monoclinic ScPb2TaO6 [P2_1/c] by MACE-MPA-0+D3(BJ) (machine-learned potential) → average volume per atom 13.5 Å3/atom
orthorhombic Ag2SiO3 [P2_12_12_1] by SevenNet-l3i5 (machine-learned potential) → average volume per atom 14.1 Å3/atom; vs observed: volume = 13.35 Å³/atom (diffraction)
chalcopyrite CuGaS2, uniaxial [110] strain of -1% by CHGNet 0.3.0 (machine-learned potential) → average volume per atom 19.1 Å3/atom; vs observed: unstrained CuGaS2 (I-42d): volume = 18.72 Å³/atom (diffraction)
hexagonal La12PdAuIn4 [P-62m], -0.75% (0001) biaxial strain by r2SCAN → average volume per atom 31.9 Å3/atom
monoclinic Ti10TaNb [C2/m], +3.6% (001) biaxial strain by r2SCAN → average volume per atom 17.7 Å3/atom
ZnInPTe [R3m] by LDA → average volume per atom 26.3 Å3/atom
tetragonal Co2Ni2GeSi [P4mm] by MACE-MPA-0 (machine-learned potential) → average volume per atom 11.7 Å3/atom
NbSn2S2Se4 [P3m1], +1.2% biaxial strain in the (0001) plane by r2SCAN+D3(BJ) → average volume per atom 24.1 Å3/atom
M-Nb2O5, uniaxial [110] strain of -1% by HSE06 → average volume per atom 14.0 Å3/atom; vs observed: unstrained Nb2O5 (I4/mmm): volume = 14.29 Å³/atom (diffraction)
tetragonal TaMo8 [I4/mmm], under 4.5 GPa by EAM (force field) → average volume per atom 15.6 Å3/atom
orthorhombic Gd3Cu3Ga8 [Immm] by PBE+U → average volume per atom 18.2 Å3/atom
cubic HfSiO4 [F-43m] by AM05 → average volume per atom 23.1 Å3/atom; vs observed: HfSiO4 (I41/amd): volume = 10.73 Å³/atom (diffraction)